Computed values

crystal & space group & system & method & remark & result & experiment \\
\hline
zirconium rhodium hydride Zr2RhH & I4/mcm, tetragonal & - & r²SCAN & - & D_calc 7.78 g/cm³; signed distance to the hull of all other phases (positive above) 56 meV per atom; cohesion energy 5.41 eV/atom; density of states at the Fermi level 0.78 per eV per atom & - \\
Zr2HS3Br3 & Cm, monoclinic & - & GW (G0W0 from r²SCAN) & - & calculated bandgap energy 3.69 eV & - \\
ordered Rb0.5Na0.5MgF3 & Cmcm, orthorhombic & - & r²SCAN & - & calculated min. direct gap 7.63 eV & - \\
tantalum beryllium boride TaBe2B3 & P3m1, trigonal & - & PBEsol & - & D_calc 7.32 g/cm³; density of states at the Fermi level 0.14 per eV per atom & - \\
CaMg2Cd2 intermetallic & P4/mbm, tetragonal & wavelength: 633, thickness: 10 & PBE & - & CIE 1976 a,b chroma 7; planar-surface αs 19 %; visible light transmittance of a film 10 nm thick 35 %; spectral bandwidth of optical hyperbolicity 0.00 eV; reflectivity difference ΔR between polarisations at λ = 633 nm 5 points & - \\
TaGeAs & P4/nmm, tetragonal & - & r²SCAN & - & Drude plasma frequency calculated with r2SCAN 2.61 eV; electrical resistivity of a square nanowire 8 nm wide at 300 K (r2SCAN) 76.4 micro-ohm cm; r2SCAN electron-phonon resistivity at 77 K in the Ziman approximation 7.51 micro-ohm cm; temperature coefficient of the phonon-limited resistivity at 300 K in r2SCAN 0.366 % per K; Drude mean free time of electrons at 300 K from the r2SCAN functional 13.9 fs; resistivity anisotropy ρ_max/ρ_min (r2SCAN) 2.15 & - \\
lutetium scandium lead telluride Lu3ScPb2Te2 & R-3m, rhombohedral & - & r²SCAN & - & D_calc 9.10 g/cm³; signed distance to the hull of all other phases (positive above) 28 meV per atom; cohesion energy 4.37 eV/atom; density of states at the Fermi level 0.15 per eV per atom & - \\
ThAgTl & P63mc & - & PBEsol & - & ωln 8.4 meV; electron–phonon coupling constant times mean square phonon energy 30 meV² & - \\
Al4As2O9 & P-3c1, trigonal & - & r²SCAN & - & DOS effective mass of electrons mde 5.92 m₀; m*e along the lightest axis 1.84 m₀; energy of the next band above the CBM at the same k-point, relative to the CBM 0.01 eV; hole density-of-states effective mass 1.92 m₀; hole effective mass in the lightest direction 1.45 m₀; effective hole mass mh* along the direction of largest mass 2.42 m₀ & - \\
tin niobium oxide Sn2Nb2O7 & Fd-3m, cubic & - & r²SCAN & - & volume 13.6 Å³ per atom & - \\
barium lead hafnium sulfide BaPbHf2S6 & Pmn21, orthorhombic & - & r²SCAN+rVV10 & - & volume 23.6 Å³ per atom & - \\
yttrium iodide YI3 & R-3, rhombohedral & - & r²SCAN+rVV10 & - & volume 42.4 Å³ per atom & volume = 42.23 Å³/atom (293 K, diffraction) \\
Bi2SI & R-3m, rhombohedral & - & r²SCAN+rVV10 & - & net magnetization 0.00 Bohr magnetons per atom & - \\
monoclinic Ba2BiSbO6 & - & - & r²SCAN & without LO-TO splitting & ω_max(Γ) 684 cm^-1 & - \\
Ag2PtBr6 & P312 & - & r²SCAN+rVV10 & - & volume 26.6 Å³ per atom & - \\
Li2ZnSiS4 & Pmn21, orthorhombic & - & r²SCAN & - & D_calc 2.53 g/cm³; signed distance to the hull of all other phases (positive above) 11 meV per atom; cohesion energy 3.81 eV/atom & - \\